Computed values

Q: What does PET-MAD-S 1.6 (machine-learned potential) give for TlAgTe (space group P-6m2) (remark: without LO-TO splitting)?
A: The highest optical phonon frequency at Γ is 145 1/cm.

Task: estimate the r2SCAN+D3(BJ) result for PdO2 (space group P-3m1) (remark: without LO-TO splitting).
Answer: highest optical phonon frequency at Γ 595 1/cm

Q: What does r2SCAN give for Cd4Zn2Se2Te3S (space group P1) (+1% biaxial strain in the (100) plane) (remark: without LO-TO splitting)?
A: The highest optical phonon frequency at Γ is 272 1/cm.

Task: estimate the PET-OMAD-S (machine-learned potential) result for Ni2In3 (space group P-3m1) (+1% biaxial strain in the (11-20) plane) (remark: without LO-TO splitting).
Answer: highest optical phonon frequency at Γ 205 1/cm

Q: What does PBEsol give for MgCu2GeSe3Te (space group Cm) (remark: without LO-TO splitting)?
A: The highest optical phonon frequency at Γ is 280 1/cm.

Q: What does MACE-MPA-0 (machine-learned potential) give for CaBi2HfO6 (space group R3) (remark: without LO-TO splitting)?
A: The highest optical phonon frequency at Γ is 616 1/cm.

Q: What does HSE12s give for MgRhAgGa (space group F-43m) (remark: without LO-TO splitting)?
A: The highest optical phonon frequency at Γ is 276 1/cm.

Measurements on unstrained TaNO (P21/c) find a highest zone-centre phonon of 835 cm⁻¹ (powder, Raman at ambient conditions).
Q: What does r2SCAN give for TaNO (space group I41md) (+1.5% biaxial strain in the (001) plane, other dimensions held) (remark: without LO-TO splitting)?
A: The highest optical phonon frequency at Γ is 785 1/cm.

Task: estimate the PBEsol+D3 result for PH2F3 (space group Cmcm) (at 1.5 GPa) (remark: without LO-TO splitting).
Answer: highest optical phonon frequency at Γ 2567 1/cm

Task: estimate the PET-OMAD-S (machine-learned potential) result for CaRhGa3 (space group I4mm) (remark: without LO-TO splitting).
Answer: highest optical phonon frequency at Γ 252 1/cm

Q: What does PET-OMAD-S (machine-learned potential) give for TiIr2Zn (space group P4/mmm) (remark: without LO-TO splitting)?
A: The highest optical phonon frequency at Γ is 233 1/cm.

Q: What does PET-OMAD-S (machine-learned potential) give for Cu3AsS4 (space group P-43m) (+1.6% biaxial strain in the (001) plane) (remark: without LO-TO splitting)?
A: The highest optical phonon frequency at Γ is 318 1/cm.

Task: estimate the r2SCAN result for MgIn2SnAs4 (space group I-42m) (remark: without LO-TO splitting).
Answer: highest optical phonon frequency at Γ 290 1/cm

Task: estimate the HISS result for SrAg5 (space group F-43m) (at 1 GPa) (remark: without LO-TO splitting).
Answer: highest optical phonon frequency at Γ 210 1/cm

Task: estimate the r2SCAN result for SrNa6F8 (space group R-3) (on the lattice of SrAg6F8) (remark: without LO-TO splitting).
Answer: highest optical phonon frequency at Γ 324 1/cm

Q: What does r2SCAN give for EuMoCoP2 (space group I-4m2) (remark: doubtful: it relaxed to a cell whose proportions differ from the given one's by over 8%; without LO-TO splitting)?
A: The highest optical phonon frequency at Γ is 432 1/cm.

Q: What does PBEsol give for ZrPtAl (space group P-62m) (remark: without LO-TO splitting)?
A: The highest optical phonon frequency at Γ is 328 1/cm.

Q: What does PBEsol give for Pt3Au2Cu (space group P-3m1) (-1.5% uniaxial strain along [1-100], other dimensions held) (remark: without LO-TO splitting)?
A: The highest optical phonon frequency at Γ is 252 1/cm.

Task: estimate the BEEF-vdW result for La2PtTe (space group R-3m) (remark: without LO-TO splitting).
Answer: highest optical phonon frequency at Γ 133 1/cm

Task: estimate the PBEsol0 result for NaGdSe2 (space group R-3m) (-2.4% biaxial strain in the (0001) plane, other dimensions held) (remark: without LO-TO splitting).
Answer: highest optical phonon frequency at Γ 201 1/cm

Q: What does SevenNet-0 (machine-learned potential) give for AgAsO3 (space group C2/m) (remark: without LO-TO splitting)?
A: The highest optical phonon frequency at Γ is 693 1/cm.

Task: estimate the PET-MAD-S 1.6 (machine-learned potential) result for SrLi6F8 (space group R-3) (remark: without LO-TO splitting).
Answer: highest optical phonon frequency at Γ 558 1/cm

Task: estimate the MACE-MPA-0 (machine-learned potential) result for ordered Sr0.5Ca0.5YAu2Zn2 (space group C2/m) (-1.2% biaxial strain in the (001) plane) (remark: without LO-TO splitting).
Answer: highest optical phonon frequency at Γ 165 1/cm

Task: estimate the r2SCAN result for Lu2NBi (space group P4/nmm) (remark: without LO-TO splitting).
Answer: highest optical phonon frequency at Γ 526 1/cm

Q: What does r2SCAN give for ordered Mg0.25Hg0.125Zn0.625Se (space group P3m1) (on the lattice of Mg2HgZn5S8) (remark: without LO-TO splitting)?
A: The highest optical phonon frequency at Γ is 406 1/cm.

Q: What does PBEsol give for CsKS (space group F-43m) (remark: without LO-TO splitting)?
A: The highest optical phonon frequency at Γ is 146 1/cm.

Q: What does MACE-MPA-0+D3(BJ) (machine-learned potential) give for downeyite (SeO2) (-2% biaxial strain in the (001) plane) (remark: without LO-TO splitting)?
A: The highest optical phonon frequency at Γ is 858 1/cm.

Task: estimate the MACE-MPA-0 (machine-learned potential) result for LaSc3S4 (space group Pm-3m) (remark: without LO-TO splitting).
Answer: highest optical phonon frequency at Γ 344 1/cm

Task: estimate the r2SCAN result for HfAuCu4 (space group F-43m) (+2% biaxial strain in the (001) plane) (remark: without LO-TO splitting).
Answer: highest optical phonon frequency at Γ 325 1/cm

Task: estimate the r2SCAN+rVV10 result for Si2GeSSe5 (space group P3m1) (remark: without LO-TO splitting).
Answer: highest optical phonon frequency at Γ 480 1/cm

Q: What does SevenNet-l3i5 (machine-learned potential) give for Ba3MoO6 (space group C2/m) (remark: without LO-TO splitting)?
A: The highest optical phonon frequency at Γ is 723 1/cm.

Q: What does HSE06 give for TiTaMnNi (space group F-43m) (+1% biaxial strain in the (001) plane) (remark: without LO-TO splitting)?
A: The highest optical phonon frequency at Γ is 268 1/cm.